According to r2SCAN+SOC, ordered InP0.5As0.5 in No. 123 has a density of states within about 0.4 eV of the Fermi level of 0.495 states/eV per atom.
At the r2SCAN level, the (0001) surface of Co2Si3 in P-3m1 (13.9 Å film) shows a surface energy of 1.6 J/m².
According to SCAN+rVV10, a neutral V_{As} center (next to 3 Al and 1 Ga) in ordered Ga1.5Al1.5N2As in No. 156 (36-atom cell, from the pure elements) (remark: doubtful: it includes the strain energy of another functional's geometry) has a defect formation energy of -0.7 eV.
According to HSE06, a CsPSSe2(110) slab in No. 71 (22.7 Å film) has a calculated smallest direct gap of 2.487 eV.
According to HSE06, the (100) surface plane of ScNbO4 (scandium niobate) in No. 12 (12.3 Å film) has a calculated smallest direct gap of 5.011 eV. In the lab, bulk ScNbO4 (monoclinic wolframite-type, P2/c) shows a band gap of 4.8 eV (powder, UV-vis diffuse reflectance).
At the HSE06 level, a neutral V_{Rh} center in Ti5Rh3 in No. 229 (32-atom cell, Rh-rich) (remark: doubtful: it includes the strain energy of another functional's geometry) shows a defect formation energy of 3.0 eV.
According to r2SCAN+D3(BJ), Bi substituting for Sn in SnSiC2 in R3m (1 in 7) has a density of states within about 0.4 eV of the Fermi level of 0.116 states/eV per atom.
At the PBEsol level, Ag8Sb in No. 139 shows a volume of 17 Å³ per atom.
At the HLE17 level, a GaAlTe3(010) slab in No. 9 (18.9 Å film) shows an ionization potential of 6.2 eV.
At the r2SCAN+D3(BJ) level, a W_{Ta} center in LaLu2TaO7 in No. 63 (1 in 4) shows a net spin moment of the cell of 1 μB and a largest spin moment on one atom of 0.518 μB.
At the optPBE-vdW level, V6Pd3NiAg2 in No. 12 shows a density of states within about 0.4 eV of the Fermi level of 1.112 states/eV per atom.
At the r2SCAN+D4 level, a neutral Se vacancy (next to 2 Cd and 2 Zn) in Cd2HgZnSe4 in Amm2 (32-atom cell, from the pure elements) shows a defect formation energy of 3.2 eV.
At the r2SCAN level, a Ge_{Bi} center in Ba2SrNBi in No. 10 (1 in 6) (remark: doubtful) shows a net spin moment of the cell of 0.250 μB and a largest spin moment on one atom of 0.051 μB.
At the MACE-MPA-0 (machine-learned potential) level, a neutral O_{i} center in Ba2RuH6 in No. 225 (36-atom cell, from the pure elements) shows a defect formation energy of -2.8 eV.
At the LDA level, NiAl2O4 (nickel aluminate) in No. 141 shows a density of states within about 0.4 eV of the Fermi level of 0.456 states/eV per atom, a spin polarisation near the Fermi level of -99.69 % and a largest spin moment on one atom of 1.585 μB.
At the PBEsol level, a neutral V_{Ir} center (next to 8 Al, 2 Co and 4 Ir) in IrRhCoAl3 in No. 25 (48-atom cell) (remark: doubtful: the result may have an error that comes from the set-up or the analysis) shows a mean outward shift of the defect site's first shell of neighbours of -0.056 Å.
According to HSE06, a K2NaZnF6(110) slab in No. 225 (8.8 Å film) has a calculated band gap of 0.0 eV.
At the HISS+SOC level, Ni2Ga2Al in No. 164 shows a density of states within about 0.2 eV of the Fermi level of 0.204 states/eV per atom.
According to optB88-vdW, an AgZnInSe3(010) slab in No. 8 (6.2 Å film) has an ionization potential of 5.7 eV.
At the LDA level, an Y2Pt2Sn(100) slab in No. 127 (3.8 Å film) shows a calculated band gap of 0.0 eV.
According to SOGGA, a P_{S} center in CsYbS2 in No. 194 (1 in 16) (remark: doubtful: it includes the strain energy of another functional's geometry) has a substitution energy of 3.5 eV.
At the PBEsol level, Fr2Zn2Te3 in No. 12 shows a shear modulus (Hill average) of 8.97 GPa, a Young's modulus (Hill average) of 22.96 GPa, a Poisson's ratio (Hill average) of 0.280, a longitudinal speed of sound in a polycrystal of 2.196 km/s and a transverse speed of sound in a polycrystal of 1.213 km/s.
At the PBEsol level, a neutral Y_{In} center (site 1 of 3) in Y3In3Ga2N8 in No. 6 (32-atom cell, from the pure elements) shows a defect formation energy of -3.0 eV.
According to PET-MAD-S 1.6 (machine-learned potential), AgAu3Hg4Se2S2 in No. 1 (remark: doubtful: it relaxed to a cell whose proportions differ from the given one's by over 8%) has a volume of 26 Å³ per atom.